formula & symmetry & system & method & remark & result & experiment \\
\hline
La-Pd-In-Ga compound LaPdIn$_{4}$Ga$_{2}$ & P4/mmm, No. 123 & substitutional cadmium on the indium site, 1 in 16 & DFT (r2SCAN) & - & lattice constant a 4.579 Å; lattice constant c 8.654 Å; mean distance from the doped site to its 9 nearest neighbours 2.994 Å; change in volume per atom -0.337 % & - \\
PtSeTe & P2$_{1}$/m, No. 11 & - & r2SCAN-L & - & density of states within about 0.2 eV of the Fermi level 0.324 states/eV per atom & - \\
Hf-Co-Ga compound Hf$_{2}$Co$_{4}$Ga$_{3}$ & C2/m, No. 12 & (010) surface, 8.6 Å film & hybrid DFT (HSE06) & doubtful & work function 4.2 eV & - \\
Co-Pd-Ni compound Co$_{2}$PdNi$_{2}$ & - & (10$\bar{1}$1)-oriented slab, about 9 Å thick (on the ordered crystal's own axes), with Cu for the outermost Pd & DFT (r2SCAN) & - & magnetic moment 1.1 μB/atom & - \\
Mn$_{3}$Cu$_{3}$Se$_{8}$ (manganese copper selenide) & R$\bar{3}$m, No. 166 & neutral vacant copper site (4-fold site), 28-atom cell, from the pure elements & DFT (PBEsol) & - & formation energy 0.4 eV & - \\
Cu$_{2}$CrGaO$_{4}$ (copper chromium gallium oxide) & C2/m, No. 12 & - & hybrid DFT (HSE06) & - & theoretical widest gap near the Fermi level 2.911 eV; theoretical gap between filled and empty levels 2.911 eV; largest spin moment on one atom 2.610 μB & CuGa0.5Cr0.5O2 (alloy, rhombohedral delafossite, R-3m): band gap = 2.79 eV (film, 300 K, UV-Vis transmittance) \\
W$_{2}$Cr$_{2}$CN$_{3}$ & P$\bar{6}$m2, No. 187 & substitutional boron on the carbon site, 1 in 4 & DFT (PBEsol) & - & density of states within about 0.4 eV of the Fermi level 0.521 states/eV per atom & - \\
CdCuBi$_{4}$S$_{8}$ (cadmium copper bismuth sulfide) & C2/m, No. 12 & - & DFT (r2SCAN) & - & mean distance from Cu to its 2 nearest neighbours 2.273 Å; mean distance from Cd to its 2 nearest neighbours 2.554 Å & - \\
LaOH & F$\bar{4}$3m, No. 216 & substitutional phosphorus on the oxygen site, 1 in 8 & DFT (r2SCAN) & - & lattice constant a 5.781 Å; mean distance from the doped site to its 4 nearest neighbours 2.684 Å; change in volume per atom 5.799 % & - \\
Ca$_{6}$SeTe$_{5}$ & C2/m, No. 12 & - & hybrid DFT (HSE06) & - & volume 31 Å³/atom & - \\
CsTlK$_{2}$S$_{2}$ (cesium thallium potassium sulfide) & Pmn2$_{1}$, No. 31 & - & SevenNet-l3i5 (machine-learned potential) & - & highest zone-centre vibration of the computed cell 209.2 cm⁻¹ & - \\
In$_{3}$AlAs$_{2}$Sb$_{2}$ & Cm, No. 8 & - & BEEF-vdW & doubtful: the k-points may have missed a band edge, or a crossing of bands & theoretical gap between filled and empty levels 0.116 eV & - \\
CdHgZn$_{3}$Te$_{5}$ (cadmium mercury zinc telluride) & Cm, No. 8 & - & DFT (PBEsol) & - & electron effective mass 0.05 m_e & - \\
A15 V$_{3}$Au & - & substitutional zinc on the gold site, 1 in 8 & HISS & - & density of states within about 0.4 eV of the Fermi level 0.550 states/eV per atom & - \\
Ba$_{4}$Si$_{2}$Te$_{5}$S$_{3}$ & P1, No. 1 & - & DFT (PBEsol) & doubtful & hole mass (harmonic mean over directions) 1.112 m_e & - \\
Ca2RuAlO6 & Fm-3m & - & MACE-MPA-0 (machine-learned potential) & not the ground state & Poisson's ratio (Hill average) 0.302; longitudinal speed of sound in a polycrystal 7.721 km/s; transverse speed of sound in a polycrystal 4.115 km/s; elastic Debye temperature 610.9 K & - \\
Pd$_{4}$AgO$_{8}$ (palladium silver oxide) & C2/m, No. 12 & (110) surface, 5.2 Å film & MACE-MPA-0 (machine-learned potential) & - & surface energy 0.8 J/m2 & - \\
YSc$_{2}$CuAl$_{3}$Ge$_{2}$(010) slab & Amm2, No. 38 & 5.9 Å film & DFT (r2SCAN) & - & mean distance to the nearest neighbour 2.650 Å; distance between the film's outermost nuclei 4.590 Å; shortest distance between two atoms 2.559 Å & - \\
Fe5AgPt3Ni & Pmm2 & - & EAM (force field) & - & shear modulus (Hill average) 45.96 GPa; Young's modulus (Hill average) 126.4 GPa; highest zone-centre vibration of the computed cell 256.6 cm⁻¹; Poisson's ratio (Hill average) 0.375; longitudinal speed of sound in a polycrystal 4.138 km/s; transverse speed of sound in a polycrystal 1.850 km/s & - \\
Ti$_{5}$Ta$_{5}$Si$_{6}$ (titanium tantalum silicide) & Amm2, No. 38 & neutral vacant tantalum site (next to 5 Si, 6 Ta and 4 Ti), 32-atom cell, from the pure elements & DFT (r2SCAN) & - & formation energy 3.2 eV & - \\
Ca$_{2}$NbN$_{3}$ (calcium niobium nitride) & Cmc2$_{1}$, No. 36 & - & DFT (PBEsol) & - & formation energy -1.3 eV/atom & - \\
Y$_{2}$PdSe (yttrium palladium selenide) & R$\bar{3}$m, No. 166 & (11$\bar{2}$0) surface, 3.9 Å film & DFT (r2SCAN) & - & mean distance to the nearest neighbour 2.682 Å; distance between the film's outermost nuclei 2.475 Å; shortest distance between two atoms 2.634 Å & - \\
CdZn$_{2}$SeTe$_{2}$ & C222, No. 21 & substitutional chlorine on the selenium site, 1 in 4 & DFT (r2SCAN) & - & lattice constant a 4.221 Å; lattice constant b 7.582 Å; lattice constant c 10.01 Å; mean distance from the doped site to its 4 nearest neighbours 3.026 Å; change in volume per atom 3.341 % & - \\
In4Ga2P3As3 & P-4m2 & - & DFT (PBEsol) & - & theoretical widest gap near the Fermi level 0.225 eV; theoretical gap between filled and empty levels 0.225 eV & - \\
Hf-Ti-Pd compound Hf$_{3}$TiPd$_{2}$ & P4mm, No. 99 & (110) surface, 9.1 Å film & DFT (r2SCAN) & - & density of states within about 0.2 eV of the Fermi level 0.838 states/eV per atom & - \\
SrInSnH (strontium indium tin hydride) & P3m1, No. 156 & - & AM05 & - & volume 24 Å³/atom & - \\
Zn$_{2}$SiGeP$_{3}$Sb & P1, No. 1 & - & HISS & - & volume 21 Å³/atom & - \\
ZrBrCl & R3m, No. 160 & freestanding sheet, 2 layers & PET-OMat-S+D3(BJ) (machine-learned potential) & - & cleavage energy 0.3 J/m2 & - \\
Bi$_{2}$CN$_{17}$ & P1, No. 1 & middle pair & r2SCAN+D4 & doubtful: it includes the strain energy of another functional's geometry & interaction energy of the pair (negative for attraction) -0.837 eV & - \\
Rb2CuAuCl2Br4 & I4/mmm & - & hybrid DFT (HSE06) & doubtful: two programs disagree under PBEsol & theoretical band gap 1.2 eV & - \\
ZrGeO4 & C2/c & Ru substituting for Zr, 1 in 4 & N12 & doubtful: it includes the strain energy of another functional's geometry & substitution energy 10.3 eV & - \\
Pd3Cu2 & I4/mmm & - & r2SCAN+D3(BJ) & - & volume 13 Å³/atom & - \\